Computed values

compound & space group & system & method & remark & result & measured \\
\hline
monoclinic SnWO5 & Pm & - & PBEsol & - & lattice parameter a 3.795 Å; b lattice parameter 3.777 Å; c lattice constant 6.730 Å; calculated density 6.650 g/cm3; mean nearest-neighbour distance 1.897 Å; conventional unit cell angle β 98.04 ° & - \\
rhombohedral Zr3VC2N2 & R3m & - & PET-OMAD-S (machine-learned potential) & - & Hill-averaged shear modulus GH 149.2 GPa; Young's modulus (Voigt–Reuss–Hill average) 370.1 GPa; C11 423.6 GPa; C12 126.7 GPa; C13 161.3 GPa; C33 396.6 GPa & - \\
cubic NaLiTa2O6 & Fm-3m & - & HSE06@PBE & - & computed energy band gap 4.12 eV & - \\
hexagonal AgYO2 & P63/mmc & -0.5% biaxial strain in the (11-20) plane & PBEsol & - & average volume per atom 16.0 Å³/atom & - \\
cubic Li2AuIn & F-43m & at 5 GPa & PET-OMat-S (machine-learned potential) & - & average volume per atom 16.1 Å³/atom & Li2AuIn (F-43m) at ambient pressure: volume 16.90 Å³/atom (diffraction) \\
W3MoSe5Te3 & P3m1 & +4.5% shear strain between [11-20] and [0001] & rev-vdW-DF2 & doubtful & reciprocal of the direction-averaged inverse hole effective mass 1.301 m0 & - \\
TlGaP2 & R3m & on the lattice of TlInP2 & PBEsol & - & mean nearest-neighbour distance 2.500 Å; ⟨d⟩ from the Ga site to its 4 NNs 2.509 Å & - \\
hexagonal ZrSiC2 & P63mc & -2% biaxial strain in the (0001) plane & PBEsol & - & lattice parameter a 3.219 Å; c lattice constant 11.35 Å; calculated density 4.673 g/cm3; mean nearest-neighbour distance 1.959 Å; shortest C–X distance (X in the first shell) 1.900 Å; d_max from C to its first coordination shell 2.097 Å & - \\